Cr2GeC MAX phase in P63/mmc; HSEsol; shear modulus of a randomly oriented polycrystal: 102 GPa; isotropic modulus of elasticity E: 248 GPa; isotropic transverse contraction ratio: 0.221; C$_{11}$: 298 GPa; C$_{12}$: 116 GPa; C$_{13}$: 67.0 GPa; vs observed: shear modulus 80 GPa (ultrasound), Young's modulus 208 GPa (211 MAX phase), Poisson's ratio 0.29 (ultrasound)
chalcopyrite AgGaSe$_2$; r2SCAN; shear modulus of a randomly oriented polycrystal: 17.4 GPa; isotropic modulus of elasticity E: 47.4 GPa; isotropic transverse contraction ratio: 0.363; C$_{11}$: 76.6 GPa; C$_{12}$: 49.6 GPa; C$_{13}$: 50.0 GPa; vs observed: C11 80.1 GPa (inelastic neutron scattering), C12 51.6 GPa (inelastic neutron scattering), C13 52.6 GPa (inelastic neutron scattering)
zinc-blende CdS in No. 216; OFR2; shear modulus of a randomly oriented polycrystal: 16.2 GPa; isotropic modulus of elasticity E: 44.6 GPa; isotropic transverse contraction ratio: 0.381; C$_{11}$: 74.3 GPa; C$_{12}$: 56.9 GPa; C$_{13}$: 56.9 GPa; vs observed: CdS (hexagonal, P63mc): shear modulus 15 GPa (293 K, polycrystal average from single-crystal data), Young's modulus 42 GPa (polycrystal, 293 K), Poisson's ratio 0.38 (polycrystal, 293 K)
Cl1 Fe1 O1 in No. 59; rev-vdW-DF2; shear modulus of a randomly oriented polycrystal: 24.2 GPa; isotropic modulus of elasticity E: 60.3 GPa; isotropic transverse contraction ratio: 0.243; C$_{11}$: 126 GPa; C$_{12}$: 52.1 GPa; C$_{13}$: 14.6 GPa
α-SnSe in No. 62; optB88-vdW; shear modulus of a randomly oriented polycrystal: 16.6 GPa; isotropic modulus of elasticity E: 41.5 GPa; isotropic transverse contraction ratio: 0.253; C$_{11}$: 52.6 GPa; C$_{12}$: 9.9 GPa; C$_{13}$: 13.6 GPa; vs observed: shear modulus 16 GPa (α), Young's modulus 39 GPa (α), Poisson's ratio 0.22 (α)
Cr1 Na1 O6 Si2 in No. 15; BEEF-vdW; shear modulus of a randomly oriented polycrystal: 71.0 GPa; isotropic modulus of elasticity E: 177 GPa; isotropic transverse contraction ratio: 0.245; C$_{11}$: 204 GPa; C$_{12}$: 80.6 GPa; C$_{13}$: 51.3 GPa
elpasolite Cs$_2$AgBiBr$_6$; PBEsol; shear modulus of a randomly oriented polycrystal: 9.49 GPa; isotropic modulus of elasticity E: 25.5 GPa; isotropic transverse contraction ratio: 0.341; C$_{11}$: 45.6 GPa; C$_{12}$: 17.2 GPa; C$_{13}$: 17.2 GPa; vs observed: Young's modulus 22.6 GPa, C11 44.5 GPa (by inelastic x-ray scattering, on a single crystal), C12 19.4 GPa (single crystal, 293 K, Brillouin light scattering)
rutile (TiO$_2$); r2SCAN+D4; shear modulus of a randomly oriented polycrystal: 121 GPa; isotropic modulus of elasticity E: 309 GPa; isotropic transverse contraction ratio: 0.283; C$_{11}$: 294 GPa; C$_{12}$: 204 GPa; C$_{13}$: 167 GPa; vs observed: shear modulus 112.04 GPa (rutile, single crystal, 298 K, Hill average from single-crystal constants, ultrasonic pulse), Young's modulus 283 GPa (rutile, ceramic), Poisson's ratio 0.28 (296 K, purity 99.6%, sample density 4.01 g/cm3), C11 273 GPa (rutile, single crystal, 293 K), C12 176 GPa (rutile, single crystal, 293 K), C13 146.6 GPa (rutile, single crystal)